Simulation summary

Q: What does revTPSS give for PtNiGeSi (space group #11) (+1.5% [010] uniaxial strain)?
A: The calculated band gap is 0.0 eV.

Q: What does PET-OMAD-S (machine-learned potential) give for Sb$_3$GaPAs$_3$ (space group #25)?
A: The lowest optical phonon at the zone centre (negative if imaginary) is 48.78 cm⁻¹.

Q: What does DFT (r2SCAN) give for CaZnSi$_2$O$_6$ clinopyroxene?
A: The static permittivity is 9.

Task: estimate the DFT (PBE) result for YIn$_2$GaO$_6$ (space group #146).
Answer: calculated band gap 2.0 eV

Q: What does DFT (PBE) give for AuCuCd4Sn4 (space group C2)?
A: The energy of formation is 0.0 eV per atom.

Q: What does PET-MAD-S 1.6 (machine-learned potential) give for ZrSiO$_4$ (space group #216) (remark: without LO-TO splitting)?
A: The top optical phonon is 1051 cm⁻¹.
As measured, ZrSiO4 (zircon, tetragonal, I41/amd) has a highest zone-centre phonon of 1008 cm⁻¹ (Raman spectroscopy).

Q: What does PBE+SOC give for LiI (space group #225)?
A: The calculated band gap is 3.9 eV.
In the lab, it shows a band gap of 6.4 eV.

Q: What does DFT (PBEsol) give for ordered In$_{0.8}$Al$_{0.2}$N (space group #12) ((001) biaxial strain, ε = +2%)?
A: The lattice constant a is 10.89 Å, the lattice constant b is 3.269 Å, the lattice constant c is 7.893 Å, the density is 7.660 g/cm³, the mean distance to the nearest neighbour is 2.196 Å and the shortest distance from Al to its first shell of neighbours is 2.119 Å.